Simulation summary

Compound & Symmetry & System & experiment & Method & Remark & Result \\
\hline
CoZrNi2Si4 & Pm, no. 6 & - & - & PW91 & - & calculated VBM–CBM gap 0.00 eV \\
CaH2O2 & - & two-dimensional structure & - & LDA+U & - & average electron effective mass 0.71 m0 \\
In2PAs & P-4m2, no. 115 & +1.6% biaxial strain in the (110) plane, other dimensions held & - & PET-MAD-S 1.6+D3(BJ) (machine-learned potential) & without LO-TO splitting & top zone-centre optical mode 285 cm⁻¹ \\
MnFePd3Ni3 & P-4m2, no. 115 & +1% uniaxial strain along [110] & - & SCAN & - & DOS near EF (about ±0.2 eV) 0.500 states/eV per atom; spin polarisation of the electronic states near the Fermi level -44.64 %; largest local spin magnetic moment μ_spin 3.907 μ_B \\
GaAl4PAs4 & R3m, no. 160 & - & - & GFN1-xTB (tight binding) & - & K0 65 GPa \\
SnWO5 & Pm, no. 6 & - & - & PBE0@PBE & - & calculated VBM–CBM gap 2.89 eV \\
beta-Ge3N4 & P63/m & +2% biaxial strain in the (0001) plane & - & GGA-PBEsol & - & strain along the (0001) plane normal -0.826 % \\
Pb3HfTi2O9 & P4/mmm, no. 123 & - & - & HSE06 hybrid DFT & - & calculated VBM–CBM gap 2.90 eV \\
PbAl2ZrO6 & Imm2, no. 44 & -4.5% biaxial strain in the (010) plane & - & GGA-PBEsol & - & V/N 10.1 Å³ per atom \\
VPtSe2Te2 & P2/m & - & - & r2SCAN+rVV10 & - & DOS near EF (about ±0.2 eV) 0.398 states/eV per atom; spin polarisation of the electronic states near the Fermi level 37.64 %; largest local spin magnetic moment μ_spin 1.753 μ_B \\
LuAuAl & F-43m, no. 216 & - & - & GGA-PBEsol & - & formation energy per atom -0.60 eV per atom \\
Ba3WSe6 & Fm-3m, no. 225 & - & - & r2SCAN meta-GGA & doubtful & DOS near EF (about ±0.2 eV) 0.302 states/eV per atom \\
In4TeSe2S & P3m1, no. 156 & P3m1 order with 12% unlike pairs & - & DFT-LDA & doubtful: it includes the strain energy of another functional's geometry & formation energy per atom -0.46 eV per atom \\
silver tetrafluoroaurate (AgAuF4) & I4/mcm, no. 140 & - & - & PBEsol+D3(BJ) & - & calculated lowest direct bandgap 0.934 eV \\
Mg2BeZn3Te6 & P3m1, no. 156 & - & - & HSE06@PBE & - & calculated lowest direct bandgap 2.418 eV \\
In2Al3P2As3 & R3m, no. 160 & - & - & MACE-MPA-0 (machine-learned potential) & - & frequency of the lowest Γ-point optical mode (negative values denote imaginary frequencies) 37.62 cm⁻¹ \\
InScS3 & - & sheet, on the lattice of BiScS3 & - & DFT-LDA & - & CBM depth below vacuum 6.00 eV \\
InAlSb2 & Cm, no. 8 & - & - & WC & - & formation energy per atom 0.00 eV per atom \\
gamma′-TaCo3 & - & - & - & GGA-PBEsol & - & DOS near EF (about ±0.2 eV) 0.969 states/eV per atom; average band velocity magnitude at EF 2.552 10⁵ m/s; arithmetic mean of the Voigt and Reuss shear moduli 151.4 GPa; VRH Young's modulus 383.5 GPa; elastic modulus C11 415.4 GPa; elastic modulus C12 202.7 GPa \\
β-silicon nitride & - & - & volume 10.39 Å³/atom (200 K, diffraction) & GGA-PBE & - & V/N 10.6 Å³ per atom \\
LuIn2Ga & P4/mmm, no. 123 & +0.8% uniaxial strain along [100] & - & GGA-PBEsol & - & c 4.479 Å; density ρ 9.166 g/cm^3; mean nearest-neighbour (NN) spacing 3.097 Å; shortest center-to-vertex distance in the In coordination polyhedron 3.097 Å; longest center-to-vertex distance in the In coordination polyhedron 3.141 Å; mean transverse normal strain -0.244 % \\
CdAg6Cl8 & I4/mmm, no. 139 & on the lattice of MgAg6Cl8 & - & HSE06@PBE & - & calculated VBM–CBM gap 2.53 eV \\
B1 potassium chloride & - & - & volume 31.15 Å³/atom (diffraction) & optB88-vdW & - & V/N 30.5 Å³ per atom \\
TiMoS4 & P-6m2, no. 187 & at 6 GPa & - & optB88-vdW & - & DOS at EF 0.308 states/eV per atom \\